How well do first-principles methods describe L12 TaCo3?

### Lattice constant a
| source | value | notes |
|---|---|---|
| GGA-PBE | 3.633 Å | calculated |
| r²SCAN | 3.601 Å | calculated |
| GGA-PBEsol | 3.588 Å | calculated |
| experiment | 3.647 Å | 295 K |
| experiment | 3.67 Å | diffraction |
| experiment | 3.61 Å | α cP4 |

### Density
| source | value | notes |
|---|---|---|
| OFR2 | 12.84 g/cm³ | calculated |
| GGA-PBE | 12.36 g/cm³ | calculated |
| r²SCAN | 12.54 g/cm³ | calculated |
| GGA-PBEsol | 12.87 g/cm³ | calculated |
| experiment | 12.25 g/cm³ | α, Cu3Au type, X-ray density, metastable phase, X-ray diffraction |

### Volume
| source | value | notes |
|---|---|---|
| SCAN | 11.49 Å³/atom | calculated |
| SevenNet-0 (machine-learned potential) | 12.07 Å³/atom | calculated |
| r²SCAN+rVV10 | 11.56 Å³/atom | calculated |
| HSE06 | 11.53 Å³/atom | calculated |
| GGA-PBEsol | 11.54 Å³/atom | calculated |
| MS2 | 11.54 Å³/atom | calculated |
| BLYP | 12.51 Å³/atom | calculated |
| PET-MAD-S 1.6 (machine-learned potential) | 11.68 Å³/atom | calculated |
| r²SCAN | 11.75 Å³/atom | calculated |
| OFR2 | 11.57 Å³/atom | calculated |
| rMS-RPBEl | 11.68 Å³/atom | calculated |
| AM05 | 11.49 Å³/atom | calculated |
| LDA | 11.28 Å³/atom | calculated |
| GGA-PBE | 12.01 Å³/atom | calculated |
| experiment | 12.36 Å³/atom | diffraction |